Computed values

Formula, Space group, Case, Method, Remark, Result, experiment
HfWO5, Pm, -1% biaxial strain parallel to (001), DFT-PBE, -, theoretical band gap 0.47 eV, -
TiO2, P42/nmc, -, HSE03, -, theoretical smallest direct gap 3.766 eV, "TiO2 (anatase, I41/amd): smallest direct gap = 3.5 eV"
Cs2BiPb3, R-3m, -, DFT-PBEsol, doubtful, density of states within about 0.2 eV of the Fermi level 0.528 states/eV per atom, -
TiPdSi2, Pmc21, +0.5% biaxial strain parallel to (100), DFT-PBEsol, -, lattice constant a 3.705 Å; lattice constant b 4.790 Å; lattice constant c 6.574 Å; density 5.991 g/cm³; mean distance to the nearest neighbour 2.450 Å; shortest distance from Pd to its first shell of neighbours 2.441 Å, -
TaReS2Te2, P-6m2, -, r²SCAN+D3(BJ), doubtful: it includes the strain energy of another functional's geometry, formation energy -0.30 eV/atom, -
Ca2MnGeO5, Cm, -, DFT-r2SCAN, -, "theoretical gap between filled and empty bands at the mesh's k-points, which can be wider than the band gap (0 if under 0.1 eV) 1.57 eV", -
Pt3Ni4, Cm, FM spin arrangement, DFT (LDA), -, net magnetic moment 0.53 μB/atom, -
Bi3SbTe6, -, "freestanding sheet, -2.4% equibiaxial in-plane strain", DFT-PBE, -, electron affinity 3.90 eV, -
NbZrSnO6, P3m1, -, MACE-MPA-0 (machine-learned potential), -, elastic constant C44 95.31 GPa, -
Hf3P2S3, P-62m, -, PET-MAD-S 1.6 (machine-learned potential), -, lowest optical phonon at the zone centre (negative if imaginary) 51.39 cm⁻¹, -
ordered In0.5GaAl0.5Se3, Cm, -, LAK, -, theoretical smallest direct gap 1.428 eV, -
SnGeSeTe, Pm, +5.4% shear strain between [100] and [010], HSE06@PBE, -, theoretical band gap 0.77 eV, -
GaB5N3P3, P-6m2, 0.5 GPa, rev-vdW-DF2, -, hole mass (harmonic mean over directions) 0.191 m_e, -
rhombohedral CsGeBr3, R3m, on the lattice of CsGeCl3, DFT-PBE, -, hole mass (harmonic mean over directions) 0.073 m_e, -
NiI2, -, freestanding sheet, SCAN, not the ground state, ionization energy 5.68 eV, -
ZrCl3, P63/mcm, -, DFT (LDA), -, volume 23.8 Å³/atom, ZrCl3 (C2/m): volume = 40.84 Å³/atom (diffraction)
CoPbH3, Cmcm, -, DFT (LDA), doubtful, net magnetic moment 0.00 μB/atom, -
GaInBN3, P3m1, -, DFT-PBE, -, density 5.885 g/cm³; mean distance to the nearest neighbour 1.796 Å; lattice constant a 3.141 Å; lattice constant c 15.68 Å; mean distance from the In site to its 4 nearest neighbours 2.099 Å, -
rock salt ZrN, Fm-3m, -, DFT-PBE, -, volume 12.0 Å³/atom, volume = 11.99 Å³/atom (diffraction)
SiC, Cm, -, DFT-PBEsol, -, density of states within about 0.2 eV of the Fermi level 0.217 states/eV per atom, -
CaMnN2, P63/mmc, FM spin arrangement, DFT-PBEsol, doubtful: it includes the strain energy of another functional's geometry, formation energy -0.73 eV/atom, -
TaSi3C4, P3m1, -, PET-MAD-S 1.6 (machine-learned potential), -, bulk modulus 208 GPa, -
In2GaAlSb4, Cm, -, PET-MAD-S 1.6 (machine-learned potential), -, lowest optical phonon at the zone centre (negative if imaginary) 31.65 cm⁻¹, -
CoPS3, C2/m, -, rVV10, -, density of states within about 0.2 eV of the Fermi level 0.321 states/eV per atom; spin polarisation near the Fermi level 94.35 %; largest spin moment on one atom 0.834 μB, "ordered moment = 3.36 μB (monoclinic layered, single crystal, for Co, 4 K, single-crystal neutron diffraction)"
GeCO4, F-43m, -, LAK, -, formation energy -1.07 eV/atom, -
ordered In0.5Ga0.5N, P3m1, -, PET-OMat-S (machine-learned potential), -, elastic constant C44 66.34 GPa; Poisson's ratio (Hill average) 0.264; Vickers hardness (empirical estimate) 11.58 GPa; longitudinal speed of sound in a polycrystal 6.137 km/s; transverse speed of sound in a polycrystal 3.476 km/s; elastic Debye temperature 478.6 K, -
ZnSiN2, P-6m2, -, PBE+D3(BJ), without LO-TO splitting, highest zone-center phonon frequency 719 cm-1, -
GeBi2Sb2Se7, P-3m1, -, rev-vdW-DF2, -, volume 27.1 Å³/atom, -
PtSSe, -, "freestanding sheet, +1% equibiaxial in-plane strain", DFT-PBEsol, -, "energy relative to the unstrained cell 2.012 meV/atom; mean in-plane stress, positive in tension 0.981 N/m", -
ordered CoP0.5As0.5, Pmc21, -1.2% biaxial strain parallel to (001), PET-MAD-S 1.6 (machine-learned potential), -, volume 12.0 Å³/atom, -
MnZnOTe, P3m1, +2% biaxial strain parallel to (0001), DFT-HSE06, -, largest spin moment on one atom 4.584 μB, -
M'-LuTaO4, P2/c, "+1.5% uniaxial strain along [010], other dimensions held", LAK, -, mean electron effective mass 2.09 m_e, -